First-principles data

tetragonal TiZrBa$_{2}$O$_{6}$ [P4mm], input structure in space group P4mm | PBEsol | lattice constant a: 5.747 Å | unit-cell parameter c: 4.180 Å | mass density: 6.130 g/cm^3 | avg. NN distance r$_{NN}$: 2.139 Å | shortest interatomic distance involving Ti: 1.809 Å
rock-salt terbium nitride, uniaxial strain ε = +0.8% along [111] | PBE | lattice constant a: 4.916 Å | mass density: 9.667 g/cm^3 | avg. NN distance r$_{NN}$: 2.458 Å | shortest Tb–neighbor distance in the first coordination shell: 2.458 Å | maximum distance from Tb to its first-shell neighbors: 2.458 Å | strain averaged over the two transverse directions: -0.153 %; vs measured: unstrained TbN (Fm-3m): a = 4.92 Å; unstrained TbN (cubic, Fm-3m): density 9.55 g/cm³ (298 K)
orthorhombic Sn$_{3}$Ge$_{3}$Se$_{3}$TeS$_{2}$ [Amm2], external pressure of 1.5 GPa | PBEsol | lattice constant a: 5.737 Å | length of lattice vector b: 5.719 Å | unit-cell parameter c: 17.09 Å | mass density: 5.939 g/cm^3 | avg. NN distance r$_{NN}$: 2.734 Å | shortest Sn–neighbor distance in the first coordination shell: 2.663 Å
O2-type lithium cobalt oxide, (0001) in-plane biaxial strain of -2.25% | PBEsol | lattice constant a: 2.738 Å | unit-cell parameter c: 9.500 Å | mass density: 5.269 g/cm^3 | avg. NN distance r$_{NN}$: 1.927 Å | shortest Co–neighbor distance in the first coordination shell: 1.891 Å | maximum distance from Co to its first-shell neighbors: 1.892 Å; vs measured: unstrained LiCoO2 (O2, P63mc): a = 2.806, c = 9.52 Å; unstrained LiCoO2 (layered, R-3m): density 5.1 g/cm³ (theoretical density)
monoclinic AsAl$_{2}$BN$_{4}$ [Pm], (001) in-plane biaxial strain of +1.5% | PBE | lattice constant a: 5.266 Å | length of lattice vector b: 2.928 Å | unit-cell parameter c: 5.172 Å | mass density: 4.076 g/cm^3 | avg. NN distance r$_{NN}$: 1.772 Å | shortest N–neighbor distance in the first coordination shell: 1.524 Å
tetragonal FeAgRb$_{2}$F$_{6}$ [I4/mmm] | PBE+U | lattice constant a: 6.239 Å | unit-cell parameter c: 8.806 Å
rhombohedral Mo$_{2}$V$_{2}$O$_{11}$ [R$\bar{3}$m], uniaxial strain ε = -1.5% along [0001] | PBE+D3(BJ) | lattice constant a: 5.439 Å | unit-cell parameter c: 24.47 Å | mass density: 3.733 g/cm^3 | avg. NN distance r$_{NN}$: 1.773 Å | shortest V–neighbor distance in the first coordination shell: 1.805 Å | maximum distance from V to its first-shell neighbors: 1.927 Å
orthorhombic AlGa$_{2}$InSb$_{4}$ [Pmm2], (100) in-plane biaxial strain of -0.75% | PBEsol | lattice constant a: 4.426 Å | length of lattice vector b: 4.375 Å | unit-cell parameter c: 12.35 Å | mass density: 5.337 g/cm^3 | avg. NN distance r$_{NN}$: 2.669 Å | shortest Sb–neighbor distance in the first coordination shell: 2.650 Å
cubic Mn$_{6}$Mg$_{4}$O$_{13}$ [I$\bar{4}$3m] | PBE+U | lattice constant a: 8.725 Å
rhombohedral GeSi$_{4}$ [R3m], (0001) in-plane biaxial strain of +0.75% | PBEsol | lattice constant a: 3.902 Å | unit-cell parameter c: 47.24 Å | mass density: 2.959 g/cm^3 | avg. NN distance r$_{NN}$: 2.365 Å | shortest Si–neighbor distance in the first coordination shell: 2.349 Å | maximum distance from Si to its first-shell neighbors: 2.402 Å
monoclinic Ta$_{4}$Fe$_{2}$K$_{2}$O$_{13}$ [C2/m] | PBE+U | lattice constant a: 16.62 Å | length of lattice vector b: 3.927 Å | unit-cell parameter c: 9.571 Å | conventional unit-cell parameter β: 101.0 deg
GeSiO4 [Cmmm], +2% uniaxial strain along [001] | PBEsol | lattice constant a: 6.039 Å | length of lattice vector b: 6.108 Å | unit-cell parameter c: 2.851 Å | mass density: 5.202 g/cm^3 | avg. NN distance r$_{NN}$: 1.818 Å | shortest O–neighbor distance in the first coordination shell: 1.792 Å
hexagonal Pd$_{5}$Ca [P6/mmm], (0001) in-plane biaxial strain of +1.6% | PBEsol | lattice constant a: 5.341 Å | unit-cell parameter c: 4.335 Å | mass density: 8.869 g/cm^3 | avg. NN distance r$_{NN}$: 2.731 Å | shortest Ca–neighbor distance in the first coordination shell: 3.084 Å | maximum distance from Ca to its first-shell neighbors: 3.440 Å; vs measured: unstrained Pd5Ca (P6/mmm): a = 5.147, c = 4.224 Å (diffraction)
monoclinic Ti$_{6}$CN$_{5}$ [C2/m], (100) in-plane biaxial strain of +1.5% | r2SCAN | lattice constant a: 5.182 Å | length of lattice vector b: 9.161 Å | unit-cell parameter c: 5.291 Å | mass density: 5.194 g/cm^3 | avg. NN distance r$_{NN}$: 2.116 Å | shortest N–neighbor distance in the first coordination shell: 2.129 Å
orthorhombic NiPt$_{8}$Fe$_{7}$ [Cmmm], (001) in-plane biaxial strain of -3% | PBEsol | lattice constant a: 10.42 Å | length of lattice vector b: 14.35 Å | unit-cell parameter c: 2.749 Å | mass density: 16.23 g/cm^3 | avg. NN distance r$_{NN}$: 2.601 Å | shortest Pt–neighbor distance in the first coordination shell: 2.595 Å
orthorhombic PdK$_{2}$Br$_{3}$Cl [Amm2] | PBEsol | lattice constant a: 4.242 Å | length of lattice vector b: 10.01 Å | unit-cell parameter c: 10.49 Å | mass density: 3.427 g/cm^3 | avg. NN distance r$_{NN}$: 2.619 Å
monoclinic Ni$_{2}$Sr$_{3}$Ge$_{4}$O$_{14}$ [C2] | PBE+U | lattice constant a: 14.89 Å | length of lattice vector b: 8.114 Å | unit-cell parameter c: 5.256 Å | conventional unit-cell parameter β: 94.40 deg
Nb2W3C2N3 [P-6m2], -2% biaxial strain in the (0001) plane | r2SCAN | lattice constant a: 2.873 Å | unit-cell parameter c: 14.45 Å | mass density: 12.91 g/cm^3 | avg. NN distance r$_{NN}$: 2.166 Å | shortest N–neighbor distance in the first coordination shell: 2.167 Å | maximum distance from N to its first-shell neighbors: 2.222 Å
monoclinic W$_{2}$Ta$_{2}$CN [P2/m], uniaxial strain ε = +1.5% along [100] | r2SCAN | lattice constant a: 4.838 Å | length of lattice vector b: 3.052 Å | unit-cell parameter c: 5.293 Å | mass density: 16.06 g/cm^3 | avg. NN distance r$_{NN}$: 2.139 Å | shortest Ta–neighbor distance in the first coordination shell: 2.149 Å
alpha-HGaO$_{2}$ [Pnma] | PBEsol | lattice constant a: 9.800 Å | length of lattice vector b: 2.975 Å | unit-cell parameter c: 4.472 Å | mass density: 5.232 g/cm^3 | avg. NN distance r$_{NN}$: 1.387 Å; vs measured: a = 9.791, b = 2.973, c = 4.517 Å (293 K, diffraction, on the paper's own axes), density 5.23 g/cm³ (orthorhombic, 298 K)
orthorhombic WMo$_{3}$Te$_{8}$ [Imm2] | r2SCAN+rVV10 | lattice constant a: 3.547 Å | length of lattice vector b: 28.42 Å | unit-cell parameter c: 6.143 Å | mass density: 8.007 g/cm^3 | avg. NN distance r$_{NN}$: 2.724 Å | shortest Te–neighbor distance in the first coordination shell: 2.723 Å
monoclinic InGa$_{2}$BAs$_{4}$ [Pm], (001) in-plane biaxial strain of +3.6% | r2SCAN | lattice constant a: 6.758 Å | length of lattice vector b: 4.041 Å | unit-cell parameter c: 6.688 Å | mass density: 5.136 g/cm^3 | avg. NN distance r$_{NN}$: 2.339 Å | shortest B–neighbor distance in the first coordination shell: 2.125 Å
orthorhombic Fe$_{2}$MoB$_{4}$ [Immm], uniaxial strain ε = -0.5% along [010] | PBEsol | lattice constant a: 2.970 Å | length of lattice vector b: 3.053 Å | unit-cell parameter c: 12.54 Å | mass density: 7.328 g/cm^3 | avg. NN distance r$_{NN}$: 1.936 Å | shortest B–neighbor distance in the first coordination shell: 1.783 Å; vs measured: Fe2MoB4 (Immm): a = 2.984, b = 3.128, c = 12.7 Å (diffraction, on the paper's own axes)
rhombohedral Fe$_{2}$BiAlO$_{6}$ [R3], uniaxial strain ε = +3% along [0001] | PBEsol | lattice constant a: 5.158 Å | unit-cell parameter c: 14.27 Å | mass density: 6.719 g/cm^3 | avg. NN distance r$_{NN}$: 1.965 Å | shortest O–neighbor distance in the first coordination shell: 1.913 Å | maximum distance from O to its first-shell neighbors: 2.115 Å